Calculated properties

body-centered tetragonal zinc monoxide was studied in PBE (remark: without LO-TO splitting), where its highest-frequency Γ mode without LO–TO splitting equals 550 1/cm. When ZnO (P63mc) is measured, the highest zone-centre phonon is 552 cm⁻¹ (the silent B1 mode, at 10 K, by inelastic neutron scattering, on a single crystal).

Within EAM (force field), Cu1 Fe1 in P4/mmm (remark: doubtful: it relaxed to a cell whose proportions differ from the given one's by over 8%; without LO-TO splitting) is found to have a highest-frequency Γ mode without LO–TO splitting of 277 1/cm.

Within PET-OMat-S (machine-learned potential), Co4 Rh1 in R-3m (remark: without LO-TO splitting) is found to have a highest-frequency Γ mode without LO–TO splitting of 260 1/cm.

Within MACE-MPA-0 (machine-learned potential), a 2D form of Ge2 P2 Te1 (+1.2% equibiaxial in-plane strain) (remark: without LO-TO splitting) is found to have a highest-frequency Γ mode without LO–TO splitting of 314 1/cm.

ZnGa2S2Se2 in Cmm2 was studied in LDA (remark: without LO-TO splitting), where its highest-frequency Γ mode without LO–TO splitting equals 335 1/cm.

Within SevenNet-l3i5 (machine-learned potential), Ba2 Ga1 O6 Sb1 in P4/mmm (remark: without LO-TO splitting) is found to have a highest-frequency Γ mode without LO–TO splitting of 609 1/cm.

Within PBEsol, Na1 P2 Sb1 in Fd-3m (remark: doubtful; without LO-TO splitting) is found to have a highest-frequency Γ mode without LO–TO splitting of 348 1/cm.

Within r²SCAN, I1 Na1 O4 in I4$_1$/a (remark: without LO-TO splitting) is found to have a highest-frequency Γ mode without LO–TO splitting of 849 1/cm. In experiments on it, the highest zone-centre phonon is 847.3 cm⁻¹ (powder, 293 K, Raman).